Computed values

AlB₂N₂P [#119]
functional: r2SCAN
hole effective mass mh* harmonically averaged over directions: 0.378 m₀

Li₄ICl₃ [#221]
functional: r2SCAN
enthalpy of formation: -1.8 eV/atom

Ca₃SbCl₃ [#221]
functional: PBEsol
lowest ω_opt(Γ) (< 0 if imaginary): 60.70 cm-1
average electronic part of the relative permittivity: 4.769
isotropically averaged refractive index n(λ → ∞): 2.184
optical birefringence (extraordinary minus ordinary): 0.000

rock-salt LaSe, biaxial ε∥ = +1.5%, (001) plane
functional: r2SCAN
resistivity–mean free path product in the basal plane: 12.42 10⁻¹⁶ Ω m²
ρλ product along [001]: 11.40 10⁻¹⁶ Ω m²

TiSiC₂ [#160]
functional: r2SCAN
V/N: 13 Å³ per atom

BeTiSi [P63/mmc]
functional: PBEsol
density ρ: 3.799 g cm⁻³
mean distance to the closest neighbouring atom: 2.292 Å
lattice constant a: 3.660 Å
c: 6.403 Å
Ti-site bond length averaged over the 12 nearest neighbours: 2.651 Å

zinc selenide (ZnSe) [#216], cell parameters taken from ZnS
functional: LAK
calculated minimum direct energy gap: 2.923 eV
measured: unstrained ZnSe (P63mc): band gap = 2.79 eV (single crystal, 295 K, photoconductivity maximum)

strontium zinc antimonide (SrZn₂Sb₂) [#164]
functional: r2SCAN
DOS near EF (about ±0.2 eV): 0.018 states/eV per atom

breithauptite (NiSb)
functional: r2SCAN
lowest ω_opt(Γ) (< 0 if imaginary): 130.1 cm-1
phonon-limited basal-plane resistivity at 300 K: 7.721 micro-ohm cm
phonon-limited electrical resistivity ρc at 300 K: 9.982 micro-ohm cm
electron-phonon coupling constant λ: 0.277
mean free path of electrons at 300 K: 12.86 nm

indium gallium nitride (InGaN₂) [#115], -1.2% uniaxial strain parallel to [001]
functional: SevenNet-0 (machine-learned potential)
V/N: 14 Å³ per atom

AuAg₂Pd intermetallic [#187], cell parameters taken from AuAg₂In
functional: AM05
remark: doubtful
DOS near EF (about ±0.2 eV): 0.372 states/eV per atom
average Fermi velocity: 8.901 10⁵ m/s

calcium boride (CaB₆) [#221]
functional: PBEsol
remark: without LO-TO splitting
maximum zone-center phonon frequency (no LO-TO splitting): 1286 cm-1
measured: highest zone-centre phonon = 1279 cm⁻¹ (powder, Raman at ambient pressure)

ReAl₂ intermetallic [#194]
functional: PBEsol
compression modulus: 138 GPa

Al₂NP [#160], biaxial ε∥ = -2.4%, (0001) plane
functional: PBE+D3(BJ)
elastic tensor component C44: 44.69 GPa
total energy per atom referenced to zero strain: 12.12 meV atom⁻¹
average in-plane normal stress (+ tensile, − compressive): -5.758 GPa
νH: 0.318

zirconium molybdenum niobium nitride (ZrMoNb₂N₄) [#187]
functional: r2SCAN
DOS near EF (about ±0.2 eV): 0.401 states/eV per atom
GH: 168.4 GPa
aggregate Young's modulus Y (VRH): 428.8 GPa
elastic tensor component C11: 563.7 GPa
elastic tensor component C12: 198.2 GPa
elastic tensor component C13: 177.0 GPa

B2 YMg, [110] axis strained by +2.4%, remaining dimensions unchanged
functional: PBE
calculated band-gap energy: 0.0 eV